Computed values

GaAlN2 (R3m, #160) by PBEsol => bulk modulus 195 GPa
B2 NiAl (Pm-3m) by PBEsol => density of states within about 0.4 eV of the Fermi level 0.423 states/eV per atom, shear modulus (Hill average) 77.02 GPa, Young's modulus (Hill average) 201.2 GPa, elastic constant C11 224.6 GPa, elastic constant C12 147.2 GPa, elastic constant C44 121.8 GPa; vs measured: shear modulus = 70 GPa (single crystal, aggregate average of measured single-crystal constants), Young's modulus = 190 GPa, C11 = 204.6 GPa (single crystal), C12 = 143.2 GPa (single crystal), C44 = 113 GPa (β2 (CsCl type), single crystal, 298 K)
BAlN2 (R3m) by PET-OMAD-S (machine-learned potential) => mean lattice thermal conductivity at 300 K 49.56 W/(m K), lattice thermal conductivity across the c axis at 300 K 55.99 W/(m K), mean lattice thermal conductivity at 300 K with a single isotope of each element 50.51 W/(m K)
BeZnS2 (P-4m2), -3.6% uniaxial strain along [100] by HSEsol => theoretical band gap 3.58 eV
macedonite (PTO), -3% biaxial strain in the (001) plane by PBEsol => shear modulus (Hill average) 43.21 GPa, Young's modulus (Hill average) 110.2 GPa, elastic constant C11 215.2 GPa, elastic constant C12 112.2 GPa, elastic constant C13 69.75 GPa, elastic constant C33 56.05 GPa; vs measured: unstrained PbTiO3 (P4mm): Young's modulus = 81 GPa (298 K), C11 = 235 GPa (single crystal, Brillouin scattering), C13 = 99 GPa (single crystal, Brillouin scattering), C33 = 70 GPa (single crystal, Brillouin scattering); unstrained PbTiO3 (perovskite, P4mm): C12 = 97 GPa (300 K, Brillouin scattering)
AuPd2AgSn2 (P-3m1, #164) by PET-MAD-S 1.6 (machine-learned potential) (remark: without LO-TO splitting) => top optical phonon 154 cm-1
ZrCd2Al (Fm-3m) by SevenNet-l3i5 (machine-learned potential) => lowest optical phonon at the zone centre (negative if imaginary) 82.77 cm⁻¹
BeHgS2 (R3m, #160), +2.4% uniaxial strain along [0001] by PBEsol => hole mass (harmonic mean over directions) 0.276 m_e, shear modulus (Hill average) 30.39 GPa, Young's modulus (Hill average) 79.21 GPa, elastic constant C11 95.52 GPa, elastic constant C12 39.65 GPa
rock-salt rubidium fluoride, at 1 GPa by PBEsol => Poisson's ratio (Hill average) 0.306, longitudinal speed of sound in a polycrystal 3.665 km/s, transverse speed of sound in a polycrystal 1.938 km/s, elastic Debye temperature 232.6 K; vs measured: RbF (Fm-3m) at ambient pressure: Debye temperature = 228 K; RbF (rock salt, Fm-3m) at ambient pressure: Poisson's ratio = 0.299 (295 K, Hill average of single-crystal constants, ultrasonic pulse), longitudinal speed of sound = 3.42 km/s (polycrystal), transverse speed of sound = 1.828 km/s (295 K, Hill average of single-crystal constants, ultrasonic pulse)
VWSi4 (Cmmm, #65) by PBEsol => energy of formation -0.50 eV/atom
fluorite-type AuGa2 by WC => density of states within about 0.2 eV of the Fermi level 0.313 states/eV per atom, mean Fermi velocity 11.57 10⁵ m/s, elastic constant C11 92.41 GPa, elastic constant C12 75.42 GPa
In3STe2 (P-3m1, #164) by PBEsol => elastic constant C33 60.77 GPa, elastic constant C44 15.89 GPa, Poisson's ratio (Hill average) 0.378, longitudinal speed of sound in a polycrystal 3.240 km/s, transverse speed of sound in a polycrystal 1.434 km/s, elastic Debye temperature 161.3 K
antifluorite sodium sulphide by PBEsol => shear modulus (Hill average) 18.52 GPa, Young's modulus (Hill average) 45.99 GPa, elastic constant C11 55.83 GPa, elastic constant C12 16.56 GPa, elastic constant C44 17.82 GPa, highest zone-centre vibration of the computed cell 246.5 cm⁻¹; vs measured: C11 = 81.4 GPa (antifluorite), C12 = 33.4 GPa (antifluorite), C44 = 21.3 GPa (antifluorite)
LaRhGa3 (I4mm, #107) by r2SCAN => density of states within about 0.2 eV of the Fermi level 0.562 states/eV per atom, shear modulus (Hill average) 32.25 GPa, Young's modulus (Hill average) 86.67 GPa, elastic constant C11 133.4 GPa, elastic constant C12 53.12 GPa, elastic constant C13 81.41 GPa
AlCu (R-3m, #166) by PET-OMAD-S (machine-learned potential) (remark: without LO-TO splitting) => top optical phonon 296 cm-1
rock-salt hafnium carbide (Fm-3m, #225) by PBE => density of states within about 0.4 eV of the Fermi level 0.145 states/eV per atom
Cd2STe (R3m, #160) by PET-OMAD-S (machine-learned potential) => elastic constant C44 9.30 GPa, Poisson's ratio (Hill average) 0.372, longitudinal speed of sound in a polycrystal 3.442 km/s, transverse speed of sound in a polycrystal 1.556 km/s, elastic Debye temperature 169.5 K
half-Heusler TiNiSn (F-43m) by PET-OMAD-S (machine-learned potential) => bulk modulus 125 GPa; vs measured: bulk modulus = 124.9 GPa
Ti2ZrC3 (I4/mmm) by PBEsol => phonon-limited resistivity at 300 K 21.5 μΩ cm
InAlNSb (R3m) by PBEsol (remark: doubtful) => mean Fermi velocity 4.226 10⁵ m/s, resistivity times mean free path, ρλ (along c) 53.88 10⁻¹⁶ Ω m²
EuGe2-type calcium disilicide (P-3m1, #164) by PBEsol => resistivity times mean free path, ρλ (in the basal plane) 26.11 10⁻¹⁶ Ω m², resistivity times mean free path, ρλ (along c) 46.85 10⁻¹⁶ Ω m²
rock-salt lanthanum monosulfide, -2% biaxial strain in the (001) plane by PBEsol => density of states within about 0.2 eV of the Fermi level 0.532 states/eV per atom, mean Fermi velocity 7.284 10⁵ m/s, Drude plasma energy (mean over directions) 6.016 eV, Drude plasma energy (in the basal plane) 6.097 eV, Drude plasma energy (along c) 5.853 eV, resistivity times mean free path, ρλ (mean over directions) 10.83 10⁻¹⁶ Ω m²
LaCu2Si2 (I4/mmm) by PBE => density of states within about 0.2 eV of the Fermi level 0.291 states/eV per atom
lithium thiogallate (I-42d, #122) by PBEsol => mean electron mass 0.33 m_e